Calculated properties

Calculations on PbCdSeTe (R3m) (-1.2% biaxial strain in the (10-10) plane) with DFT-PBE yield a volume of 28.9 Å³/atom.

Calculations on Ga2Nb3Ti3 (Pmm2) with PET-MAD-S 1.6 (machine-learned potential) yield a bulk modulus of 111 GPa.

Calculations on MnFeNi6 (P4/mmm) (-0.8% biaxial strain in the (001) plane) with MEAM (force field) yield an energy relative to the unstrained cell of 1.145 meV/atom and a mean in-plane stress, positive in tension of -2.065 GPa.

With DFT-PBE, we obtain for NiCdAu3Se4 (P-43m) (using the Ag3CdNiSe4 cell parameters) a calculated band gap of 0.00 eV.

With DFT-PBEsol, we obtain for 3C-SiC (F-43m) a formation energy of -0.27 eV/atom. In experiments on it, the formation enthalpy is -65.3 kJ/mol, or -0.338 eV/atom (β, cubic, 298 K).

With DFT-PBEsol, we obtain for cinnabar mercury telluride (P3121) (external pressure of 3 GPa) a volume of 27.6 Å³/atom. Experimentally, HgTe (F-43m) at ambient pressure has a volume of 34.01 Å³/atom (diffraction).

With optB88-vdW, we obtain for NbMo2 (I4/mmm) an elastic Debye temperature of 414.5 K.

Calculations on ordered MoS1.5Se0.5 (P3m1) ([1-100] axis strained uniaxially by +3%) with MACE-MPA-0+D3(BJ) (machine-learned potential) yield an energy relative to the unstrained cell of 12.45 meV/atom and a uniaxial stress, positive in tension of 7.063 GPa.

Calculations on AlGaIn2O6 (R3) with DFT-PBEsol (remark: without LO-TO splitting) yield a highest zone-center phonon of 652 cm-1.

Calculations on a 2D form of ordered InCl0.5Br0.5 (isotropic in-plane strain of +1%) with GLLB-SC yield a hole mass (harmonic mean over directions) of 0.656 m_e.

Calculations on indium nitride (-3% (10-10) biaxial strain) with GFN1-xTB (tight binding) (remark: without LO-TO splitting) yield a highest zone-center phonon of 445 cm-1. Experiment gives InN (F-43m) a highest zone-centre phonon of 457 cm⁻¹ (film, Raman scattering).

Calculations on Cu2Ru4Ta3Ti3 (P-3m1) (-1.2% (0001) biaxial strain) with DFT-PBE (remark: doubtful: the average over energy may be far from the value at the Fermi level itself, and can even change the other way) yield a density of states within about 0.4 eV of the Fermi level of 0.606 states/eV per atom.